DFT results

Crystal; Symmetry; Case; Method; Remark; Result; experimental value
hexagonal MoTaS₄; P-6m2, no. 187; -; PBE+D3(BJ); -; "D_calc 6.217 g cm⁻³; avg. NN distance rNN 2.433 angstrom; lattice constant a 3.227 angstrom; unit cell dimension c 12.00 angstrom; mean Ta-site bond distance (CN = 6) 2.450 angstrom"; -
hexagonal MoZrN₂; P-6m2, no. 187; biaxially strained by +1.5% in the (0001) plane; r2SCAN+rVV10; -; "near-Fermi-level density of states (DOS, window half-width ≈ 0.2 eV) 0.222 states/eV per atom; Fermi-surface average of vF 2.271 10⁵ m/s"; -
rhombohedral WHf₄Si₅; R-3m, no. 166; pressure: 9 GPa; DFT (LDA); -; calculated bandgap 0.00 eV; -
rhombohedral BiAlZn₆; R-3m, no. 166; -; PET-MAD-S 1.6 (machine-learned potential); -; "elastic constant C11 96.74 GPa; elastic constant C12 73.32 GPa; elastic constant C13 41.06 GPa; elastic constant C33 105.8 GPa; elastic constant C44 -4.90 GPa"; -
cubic TaCs₂Cl₆; Fm-3m, no. 225; -; SevenNet-l3i5 (machine-learned potential); -; "longitudinal wave speed cL in a polycrystal 1.886 km/s; speed of sound (shear waves, polycrystal) 0.895 km/s; Debye temperature from elastic constants 92.80 K"; -
rhombohedral ordered AlSe₀.₇₅S₀.₂₅; R3m, no. 160; -; PBE+D3(BJ); -; directional harmonic mean hole mass ⟨1/mh*⟩⁻¹ 0.460 m0; -
orthorhombic AlGaCu; Fmmm, no. 69; biaxially strained by -1.5% in the (001) plane; DFT-PBE; -; near-Fermi-level density of states (DOS, window half-width ≈ 0.2 eV) 0.307 states/eV per atom; -
rhombohedral InSc₂YN₄; R-3m, no. 166; uniaxial strain ε = -1.2% along [0001]; DFT-PBEsol; without LO-TO splitting; highest phonon wavenumber at q = 0 (without LO–TO splitting) 613 cm⁻¹; -
monoclinic ordered Cd₀.₅Zn₀.₅WO₄; P2, no. 3; -; PET-OMAD-S (machine-learned potential); -; volume 11.8 Å³ per atom; -
tetragonal BiScO₄; I-4, no. 82; -; DFT-PBE; doubtful; directional harmonic mean hole mass ⟨1/mh*⟩⁻¹ 7.534 m0; -
tetragonal GeSc₂Se₂Te₂; I-4m2, no. 119; biaxially strained by +1% in the (001) plane; DFT-PBEsol; -; volume 25.5 Å³ per atom; -
tetragonal GeS₂; P4₂/nmc, no. 137; -; PBE+D3(BJ); -; calculated bandgap 1.05 eV; GeS2 (amorphous): optical gap 3.2 eV (298 K, approximate)
rhombohedral NbSiC₂; R3m, no. 160; -; MACE-MPA-0 (machine-learned potential); -; "elastic constant C44 62.43 GPa; Poisson's ratio νH in the Hill approximation 0.312; longitudinal wave speed cL in a polycrystal 7.242 km/s; speed of sound (shear waves, polycrystal) 3.788 km/s; Debye temperature from elastic constants 540.1 K"; -
orthorhombic WTi₃Si₈; Amm2, no. 38; -; PET-OMat-S (machine-learned potential); -; softest optical mode frequency at q = 0 (negative if unstable) 110.0 cm⁻¹; -
tetragonal ordered Mg₀.₇₅Cd₀.₁₂₅Zn₀.₁₂₅O; P4/mmm, no. 123; uniaxial strain ε = -2% along [001]; DFT-PBE; -; electron effective mass 0.27 m0; -
t-Te; -; -; DFT-r2SCAN; -; volume 36.1 Å³ per atom; volume 33.77 Å³/atom (diffraction)
orthorhombic ZrHf₂Se₆; Immm, no. 71; -; MACE-MPA-0 (machine-learned potential); -; volume 23.1 Å³ per atom; -
Ta3NiAl2C; Fd-3m; -; DFT-PBE; -; lattice constant a 11.65 angstrom; -
trigonal ReSnS₃Te; P3m1, no. 156; -; PBE+D3(BJ); -; volume 21.6 Å³ per atom; -
orthorhombic Ti₂HfBa₃O₉; Amm2, no. 38; +2% strain along [001], no Poisson relaxation; rSCAN; doubtful; directional harmonic mean hole mass ⟨1/mh*⟩⁻¹ 1.673 m0; -
tetragonal Bi₂O₂Se; I4/mmm, no. 139; uniaxial strain ε = -4.5% along [001]; PET-OMAD-S (machine-learned potential); without LO-TO splitting; highest phonon wavenumber at q = 0 (without LO–TO splitting) 412 cm⁻¹; -
tetragonal ordered Sr₀.₅Ca₀.₅CoO₂; I4/mmm, no. 139; biaxially strained by +1.5% in the (110) plane; DFT-PBE; -; "near-Fermi-level density of states (DOS, window half-width ≈ 0.2 eV) 0.659 states/eV per atom; spin polarization near EF -74.89 %; largest single-site spin moment (m_max) 1.774 μ_B; strain energy 2.880 meV atom⁻¹; average in-plane stress (tensile positive) 2.535 GPa"; -
TaMoS2Te2; P-6m2; +1.6% uniaxial strain along [0001], other dimensions held; vdW-DF-cx; -; calculated bandgap 0.00 eV; -
monoclinic ordered Ga₀.₇₅Al₀.₂₅P₀.₇₅As₀.₂₅; Cm, no. 8; biaxially strained by +3% in the (001) plane; PBE+D3(BJ); -; directional harmonic mean hole mass ⟨1/mh*⟩⁻¹ 0.180 m0; -